Simulation summary

With optB88-vdW, we obtain for elemental silicon (C2/m, #12) a theoretical electronic band gap of 0.3 eV. In the lab, Si (crystalline, Fd-3m) shows a band gap of 1.1 eV.
With HSE06@PBE, we obtain for Sr₂HfZrO₆ (C2/m, #12) a theoretical electronic band gap of 5.7 eV.
Calculations on yttrium orthoniobate (P2₁, #4) ((001)-plane biaxial strain: -3%) with TPSS yield a theoretical electronic band gap of 2.6 eV. Experiment gives unstrained YNbO4 (monoclinic fergusonite, C2/c) a band gap of 4.56 eV (powder, 300 K, diffuse reflectance).
Calculations on HfZrTi2O8 (I-4) with PBEsol yield a theoretical electronic band gap of 3.2 eV.
With PBEsol, we obtain for a free-standing 2D crystal of ordered HfSe₀.₇₅S₁.₂₅ (strained -2.4% along both in-plane axes) a theoretical electronic band gap of 0.3 eV.
Calculations on SnC₃ (P6̄m2, #187) with HSE06 yield a theoretical electronic band gap of 0.0 eV.
With rVV10, we obtain for W2Mo2SeTe7 (Pm) (+6.75% shear strain between [010] and [001]) a theoretical electronic band gap of 0.0 eV.
With LDA, we obtain for In₄NAs₃ (Amm2, #38) a theoretical electronic band gap of 0.0 eV.
With PBE0@PBE, we obtain for ordered ZnS₀.₈₇₅Se₀.₁₂₅ (P3m1, #156) a theoretical electronic band gap of 3.7 eV.
With r²SCAN+D3(BJ), we obtain for w-BN (P63mc) a theoretical electronic band gap of 5.7 eV. Measurements on BN (hexagonal, P63/mmc) find a band gap of 5.96 eV (indirect).
With PBEsol, we obtain for CdZnS2 (P3m1) (+2% uniaxial strain along [11-20]) a theoretical electronic band gap of 1.1 eV.
Calculations on Zn4AsI5 (I4/mmm) with vdW-DF-C09 yield a theoretical electronic band gap of 0.0 eV.